Simulation summary

| Crystal | Symmetry | Functional | Remark | Result | experiment |
|---|---|---|---|---|---|
| hexagonal Al5 Co3 Y4 | No. 187 | r²SCAN | - | max. atomic moment 1.73 Bohr magnetons; saturation magnetization 0.00 T; unsigned degree of spin polarisation at E_F 0.0 %; lowest energy among non-FM spin configurations, referenced to FM -5 meV per magnetic atom | - |
| monoclinic H2 K4 Mn3 O6 | No. 5 | r²SCAN | - | max. atomic moment 3.91 Bohr magnetons; saturation magnetization 0.25 T; lowest energy among non-FM spin configurations, referenced to FM -331 meV per magnetic atom | - |
| orthorhombic Be1 F5 Fe1 | No. 36 | r2SCAN+U | - | max. atomic moment 4.10 Bohr magnetons; saturation magnetization 0.00 T; lowest energy among non-FM spin configurations, referenced to FM -57 meV per magnetic atom | - |
| monoclinic Cs2 Ni1 O3 | No. 12 | r2SCAN+rVV10 | - | max. atomic moment 1.93 Bohr magnetons; saturation magnetization 0.00 T; lowest energy among non-FM spin configurations, referenced to FM -3.2 meV per magnetic atom | - |
| tetragonal B4 Fe4 Sc1 Y1 | No. 123 | r²SCAN | - | max. atomic moment 1.85 Bohr magnetons; saturation magnetization 0.00 T; unsigned degree of spin polarisation at E_F 0.0 %; lowest energy among non-FM spin configurations, referenced to FM -6 meV per magnetic atom | - |
| beta-NaFeO2-type lithium iron(III) oxide | - | GGA-PBE | - | max. atomic moment 3.25 Bohr magnetons; saturation magnetization 0.00 T; lowest energy among non-FM spin configurations, referenced to FM -568 meV per magnetic atom | LiFeO2 (tetragonal, I41/amd): ordered moment = 4.5 μB (for Fe, 77 K) |
| trigonal As2 Ge5 Mn1 | No. 156 | r²SCAN | - | max. atomic moment 3.81 Bohr magnetons; saturation magnetization 0.00 T; unsigned degree of spin polarisation at E_F 0.0 %; lowest energy among non-FM spin configurations, referenced to FM -263 meV per magnetic atom | - |
| LiTiO2 | C2 | r²SCAN | - | max. atomic moment 0.43 Bohr magnetons; saturation magnetization 0.00 T; unsigned degree of spin polarisation at E_F 0.0 %; lowest energy among non-FM spin configurations, referenced to FM -14.7 meV per magnetic atom | - |
| trigonal I3 Mg2 Mn1 P1 | No. 156 | r2SCAN+rVV10 | - | max. atomic moment 3.88 Bohr magnetons; saturation magnetization 0.00 T; lowest energy among non-FM spin configurations, referenced to FM -400.6 meV per magnetic atom | - |
| CaCoO2 | Fd-3m | r2SCAN+U | - | max. atomic moment 2.65 Bohr magnetons; saturation magnetization 0.76 T | - |
| hexagonal Ga1 Mn1 Nb1 | No. 189 | r²SCAN | - | max. atomic moment 3.42 Bohr magnetons; saturation magnetization 0.67 T; unsigned degree of spin polarisation at E_F 30 %; lowest energy among non-FM spin configurations, referenced to FM 54 meV per magnetic atom | - |
| orthorhombic Fe1 O5 Rb1 S1 | No. 29 | r²SCAN | - | max. atomic moment 3.49 Bohr magnetons; saturation magnetization 0.00 T; lowest energy among non-FM spin configurations, referenced to FM -358 meV per magnetic atom | - |
| trigonal Cl1 Lu2 O1 | No. 164 | r2SCAN+rVV10 | - | max. atomic moment 0.20 Bohr magnetons; saturation magnetization 0.00 T; lowest energy among non-FM spin configurations, referenced to FM -3.7 meV per magnetic atom | - |
| rhombohedral C1 Gd4 N2 Se1 | No. 166 | r²SCAN | the magnetic order is undecided | max. atomic moment 6.95 Bohr magnetons; saturation magnetization 0.00 T; unsigned degree of spin polarisation at E_F 0.0 %; lowest energy among non-FM spin configurations, referenced to FM -2.1 meV per magnetic atom | - |
| orthorhombic Br1 Cr2 S1 Se1 | No. 62 | r²SCAN | - | max. atomic moment 3.35 Bohr magnetons; saturation magnetization 0.00 T; lowest energy among non-FM spin configurations, referenced to FM -12.3 meV per magnetic atom | - |
| orthorhombic Br3 Pd1 Tl1 | No. 55 | r2SCAN+rVV10 | - | max. atomic moment 0.66 Bohr magnetons; saturation magnetization 0.00 T; lowest energy among non-FM spin configurations, referenced to FM -42.1 meV per magnetic atom | - |
| cubic Cs1 F6 K1 Pd2 | No. 225 | r²SCAN | - | max. atomic moment 1.23 Bohr magnetons; saturation magnetization 0.00 T; lowest energy among non-FM spin configurations, referenced to FM -394 meV per magnetic atom | - |
| orthorhombic Mn1 P1 Zr1 | No. 62 | GGA-PBE | - | max. atomic moment 1.96 Bohr magnetons; saturation magnetization 0.52 T; unsigned degree of spin polarisation at E_F 23 %; lowest energy among non-FM spin configurations, referenced to FM 34 meV per magnetic atom | saturation moment per atom = 0.6 μB (orthorhombic TiNiSi-type, 2 K, magnetometry) |
| orthorhombic As1 Cu1 Fe1 O5 | No. 62 | r²SCAN | - | max. atomic moment 3.70 Bohr magnetons; saturation magnetization 0.00 T; lowest energy among non-FM spin configurations, referenced to FM -1 meV per magnetic atom | - |
| CeAsTe | Pnma | r²SCAN | - | max. atomic moment 0.98 Bohr magnetons; saturation magnetization 0.14 T; unsigned degree of spin polarisation at E_F 71 %; lowest energy among non-FM spin configurations, referenced to FM 3 meV per magnetic atom | - |
| rhombohedral BaRhO3 (barium rhodate) | No. 167 | r²SCAN | - | max. atomic moment 0.50 Bohr magnetons; saturation magnetization 0.18 T; unsigned degree of spin polarisation at E_F 83 %; lowest energy among non-FM spin configurations, referenced to FM 5 meV per magnetic atom | - |
| orthorhombic Ca1 Fe1 H4 | No. 63 | GGA-PBEsol | the magnetic order is undecided | max. atomic moment 0.24 Bohr magnetons; saturation magnetization 0.06 T; unsigned degree of spin polarisation at E_F 57 %; lowest energy among non-FM spin configurations, referenced to FM 2 meV per magnetic atom | - |
| tetragonal F6 Mn2 V1 | No. 84 | r2SCAN+U | - | max. atomic moment 4.26 Bohr magnetons; saturation magnetization 0.00 T; lowest energy among non-FM spin configurations, referenced to FM -6 meV per magnetic atom | - |
| rhombohedral Cs1 F6 Pd1 | No. 148 | r2SCAN+rVV10 | - | max. atomic moment 0.35 Bohr magnetons; saturation magnetization 0.09 T; unsigned degree of spin polarisation at E_F 100 %; lowest energy among non-FM spin configurations, referenced to FM 22 meV per magnetic atom | - |
| orthorhombic Co1 Ir1 Sr1 | No. 74 | r²SCAN | - | max. atomic moment 1.86 Bohr magnetons; saturation magnetization 0.00 T; unsigned degree of spin polarisation at E_F 0.0 %; lowest energy among non-FM spin configurations, referenced to FM -23 meV per magnetic atom | - |
| cubic Cr3 Ga1 | No. 223 | r²SCAN | - | max. atomic moment 2.96 Bohr magnetons; saturation magnetization 0.00 T; unsigned degree of spin polarisation at E_F 0.0 %; lowest energy among non-FM spin configurations, referenced to FM -204 meV per magnetic atom | - |
| monoclinic Fe(SO4)F (iron fluorosulfate) | No. 15 | r2SCAN+U | - | max. atomic moment 4.04 Bohr magnetons; saturation magnetization 0.00 T; lowest energy among non-FM spin configurations, referenced to FM -62 meV per magnetic atom | ordered moment = 4.32 μB (for Fe, at 2 K, by neutron diffraction) |
| rhombohedral B1 Be1 N2 U4 | No. 160 | r²SCAN | the magnetic order is undecided | max. atomic moment 1.95 Bohr magnetons; saturation magnetization 0.58 T; unsigned degree of spin polarisation at E_F 31 %; lowest energy among non-FM spin configurations, referenced to FM 2 meV per magnetic atom | - |
| hexagonal As3 Sc7 | No. 186 | r²SCAN | the magnetic order is undecided | max. atomic moment 0.17 Bohr magnetons; saturation magnetization 0.06 T; unsigned degree of spin polarisation at E_F 29 %; lowest energy among non-FM spin configurations, referenced to FM 3 meV per magnetic atom | - |
| manganotantalite (manganese tantalate) | - | r2SCAN+U | - | max. atomic moment 4.23 Bohr magnetons; saturation magnetization 0.00 T; lowest energy among non-FM spin configurations, referenced to FM -2 meV per magnetic atom | - |
| orthorhombic Br1 Cl1 Cs2 F4 Os1 | No. 42 | r2SCAN+rVV10 | - | max. atomic moment 0.97 Bohr magnetons; saturation magnetization 0.00 T; lowest energy among non-FM spin configurations, referenced to FM -3 meV per magnetic atom | - |
| LiCrSe2 | Pnnm | r²SCAN | the magnetic order is undecided | max. atomic moment 2.94 Bohr magnetons; saturation magnetization 0.49 T; unsigned degree of spin polarisation at E_F 97 %; lowest energy among non-FM spin configurations, referenced to FM 0.0 meV per magnetic atom | - |